Simulation summary

Co<sub>2</sub>Ge<sub>3</sub>Sc<sub>3</sub> (space group Cmcm, orthorhombic) | DFT-PBE | largest on-site spin moment 0.000 Bohr magnetons
AgAs<sub>2</sub>CuMn<sub>2</sub> (space group P-4m2, tetragonal) | SevenNet-l3i5 (machine-learned potential) | lowest q = 0 optical phonon frequency ν<sub>opt</sub> (minus sign if imaginary) -46.03 cm^-1
CGeSn<sub>2</sub> (space group I2<sub>1</sub>2<sub>1</sub>2<sub>1</sub>, orthorhombic), +3.6% biaxial strain parallel to (001) | PBE+D3 | calculated E<sub>gap</sub> 0.00 eV
AsBeNa (space group F-43m, cubic) | DFT-PBE | cell volume per atom 16.7 Å³/atom [expt.: AsBeNa (P63/mmc): volume = 18.85 Å³/atom (diffraction)]